Calculated properties

HSE06@PBE predicts that a two-dimensional structure of Pb₃Se₂SnTe₂ (remark: doubtful) has an ionisation energy of 4.28 eV. GGA-PBE predicts that the (112̄0) face of CoGe₆NiRu (No. 156) (film thickness 8.1 Å) has a work function Φ of 4.57 eV. GGA-PBE predicts that AlN (F-43m) has a total (electronic + ionic) dielectric constant of 8.4. In experiments on AlN (F-43m), the static permittivity is 8.07 (film, from the ellipsometric dielectric function). vdW-DF-C09 predicts that the (001) face of O₂SrZn (No. 62) (film thickness 16.9 Å) (remark: doubtful: it includes the strain energy of another functional's geometry) has a surface energy γ of 1.46 J/m². PBE+D3(BJ) gives a neutral P-on-In antisite in InAlPSb (Pmm2) (32-atom cell, from the pure elements) (remark: doubtful: it includes the strain energy of another functional's geometry) an E_form of 1.63 eV. r²SCAN gives Ge a longitudinal wave speed c_L in a polycrystal of 5.233 km/s, a transverse elastic wave velocity in the polycrystal of 3.228 km/s and a Debye temperature Θ_D from the average sound velocity of 373.6 K. In experiments on it, the longitudinal speed of sound is 5.295 km/s (cubic, 0 K), the transverse speed of sound is 3.1 km/s (293 K) and the Debye temperature is 374 K (compiled low-temperature limit). HSE06@PBE predicts that the (110) face of Pb₂SeTe (No. 99) (film thickness 9.5 Å) has a calculated bandgap of 1.04 eV. In the lab, bulk PbSe0.5Te0.5 (alloy, Fm-3m) shows a band gap of 0.3 eV (300 K, optical gap). GGA-PBE gives the (100) surface of CdMnS2 (Pmn21) (4.1 Å film) a surface energy γ of 0.33 J/m². GGA-PBE predicts that silver incorporated on the magnesium sublattice (next to 2 P and 2 Se) in Mg₄P₂Se (No. 123) (substitution level 1/16) has a near-Fermi-level density of states (DOS, window half-width ≈ 0.4 eV) of 0.413 states/eV per atom. GGA-PBEsol predicts that the (010) face of Ge₂Sb₂Te₅ (No. 8) (film thickness 6.1 Å) has an ionisation energy of 4.50 eV. PET-MAD-S 1.6 (machine-learned potential) gives Ge₄SiSn₃ (No. 215) a ΔH_mix relative to SiGe (F4̄3m) and SnGe (F4̄3m) of 29.66 meV per atom. GGA-PBE predicts that a neutral vacancy on the aluminum sublattice (site 1 of 4) in Al₈KLa (No. 12) (30-atom simulation cell) has a near-Fermi-level density of states (DOS, window half-width ≈ 0.4 eV) of 0.352 states/eV per atom.